First-principles data

Compound  Symmetry  System  Functional  Remark  Result  observed
monoclinic MoReS₃Se  P2/m  ultrathin sheet, 4 layers  r2SCAN  -  density of states N(E) averaged over approximately E_F ± 0.2 eV 0.487 states/eV per atom  -
MgAuIn  -  film with its surfaces parallel to the (110) planes, about 9 Å thick  r2SCAN  -  density of states N(E) averaged over approximately E_F ± 0.2 eV 0.358 states/eV per atom  -
Ca2NH  R-3m  (11-20) surface, 3.5 Å film  PET-OMat-S (machine-learned potential)  -  surface energy 0.87 J m⁻²  -
trigonal NbWSi₂C₄  P3m1  -  r2SCAN  -  unit-cell edge length a 3.145 Å; unit cell dimension c 11.06 Å  -
tetragonal AgFeI₄  I4̄  neutral missing Ag atom, 30-atom cell, from the pure elements  PBEsol  not the ground state  formation enthalpy 0.72 eV  -
(110) tetragonal Zr₄PtCu surface  P4/mmm  9.3 Å film  r2SCAN  -  nearest-neighbor distance averaged over all atoms 2.764 Å; z_max − z_min of the slab's atomic positions 6.976 Å; smallest interatomic separation 2.728 Å  -
hexagonal CaAg₆Ga₄  P6̄m2  Zn atom occupying a Ga lattice site (10-fold site), 25% Zn  LDA  -  density of states N(E) averaged over approximately E_F ± 0.4 eV 0.348 states/eV per atom  -
(112̄0) trigonal Pt₂NiCuAl₆ surface  P3m1  4.1 Å film  HSE06  -  calculated E_g 0.00 eV  -
monoclinic Mg₃Cd₃SSe₅  Cm  -  PBEsol  -  longitudinal wave velocity of the polycrystalline aggregate 4.042 km/s; isotropic aggregate V_S 1.855 km/s; elastic Debye temperature θ_D 208.6 K  -
monoclinic Sc₃HfAl₈  Cm  -  r2SCAN  -  density of states N(E) averaged over approximately E_F ± 0.4 eV 0.443 states/eV per atom  -
LaH2I  R-3m  sheet, 1 layer  HSE06+D3  doubtful: two programs disagree under rVV10  directionally averaged hole effective mass (harmonic mean) 0.993 m₀  -
(110) tetragonal Mg₄ZrZn₅ surface  P4/mmm  6.8 Å film  HSE06  -  WF 3.95 eV  -
V₆Mo  -  film with its surfaces parallel to the (100) planes, about 9 Å thick ({332} on the underlying cubic axes), with Ti for the outermost V  PBEsol  -  nearest-neighbor distance averaged over all atoms 2.498 Å; distance between the outermost atomic planes 8.113 Å; minimum distance d_min from a substitution site to any atom in the rest of the slab 2.554 Å  -
(0001) hexagonal Ca₃InN₃ surface  P6₃/m  10.0 Å film  HISS+SOC  -  E_vac − E_VBM 4.74 eV  -
rhombohedral La₄Zr₃O₁₂  R3̄  neutral missing Zr atom (site 1 of 2), 38-atom cell  r2SCAN  -  total magnetic moment per cell 4 Bohr magnetons; maximum local spin moment 0.626 Bohr magnetons  -
(101̄0) trigonal Ti₂TaRu₆Al₃ surface  P3̄m1  7.4 Å film  PET-OMat-S (machine-learned potential)  -  surface energy 2.66 J m⁻²  -
orthorhombic Mg₂SiO₄  Cmc2₁  Ni atom occupying a Si lattice site, 1 in 6  HSE06  -  unit-cell edge length a 2.766 Å; b lattice parameter 9.378 Å; unit cell dimension c 9.383 Å; doped-site bond distance d_avg, averaged over the 6 nearest neighbours 1.866 Å; ΔV/V (per-atom volumes) 0.562 %  -
trigonal FePd₂O₆  P3̄1m  ultrathin sheet, 3 layers  v2-sregTM  -  net magnetization 0.22 μB/atom  -
tetragonal Nb₈CN₄  P4/mmm  O atom occupying a C lattice site, 1 in 4  r2SCAN  -  density of states N(E) averaged over approximately E_F ± 0.4 eV 0.572 states/eV per atom  -
rhombohedral Ca₂Pd₃Au  R3̄m  -  r2SCAN  -  unit-cell edge length a 5.488 Å; unit cell dimension c 13.36 Å  -
Ir₃Si  -  film with its surfaces parallel to the (101) planes, about 11 Å thick, with Pt for the outermost Ir  OFR2  doubtful: the average over energy may be far from the value at the Fermi level itself, and can even change the other way  density of states N(E) averaged over approximately E_F ± 0.2 eV 0.801 states/eV per atom  -
orthorhombic La₂SeS₃  Imm2  -  HSE06  -  V/N 27.1 A^3/atom  -
trigonal In₂GaN₃  P31m  neutral missing Ga atom, 36-atom cell  r2SCAN  doubtful  extinction coefficient k at 193 nm 1.115  -
tetragonal AgInTe₂  I4̄2d  Gd atom occupying an Ag lattice site, 1 in 8  r2SCANh  doubtful: the k-mesh, or the interpolation on it, may be too coarse  calculated max. energy gap near E_F 0.726 eV  undoped AgInTe2 (I-42d): band gap = 0.99 eV (300 K, indirect, absorption)
tetragonal V₂Pt₉Au  P4/mmm  Ni atom occupying a Pt lattice site (site 4 of 4), 1 in 18  r2SCAN+rVV10  -  maximum local spin moment 1.365 Bohr magnetons  -
tetragonal AgCuIn₂Te₄  I4̄2m  -  PBEsol  -  V/N 31.2 A^3/atom  -
BaIr2GaSn  P4/nmm  (100) surface, 4.4 Å film  r2SCAN  doubtful  density of states N(E) averaged over approximately E_F ± 0.2 eV 0.427 states/eV per atom  -
monoclinic In₃PAs₂  P2₁  -  DD-RSH-CAM  -  calculated max. energy gap near E_F 0.717 eV; calculated HOMO-LUMO energy gap ΔE_HL 0.717 eV  In3PAs2 (alloy, F-43m): band gap = 0.7 eV (0 K, transmission edge and photoluminescence)
Mo2Si  I4/mcm  neutral O interstitial, 24-atom cell, Si-rich  PBEsol  -  formation enthalpy -0.21 eV  -
monoclinic Cs₆AgAu₃I₂  C2  -  HSE06  doubtful  electron effective mass 0.79 m₀  -
tetragonal Ta₃B₂  P4/mbm  Te atom occupying a B lattice site, 1 in 12  r2SCAN+SOC  -  density of states N(E) averaged over approximately E_F ± 0.4 eV 0.247 states/eV per atom  -
cubic Nb₃Zn  Pm3̄n  -  r2SCAN  -  density of states N(E) averaged over approximately E_F ± 0.4 eV 1.192 states/eV per atom  -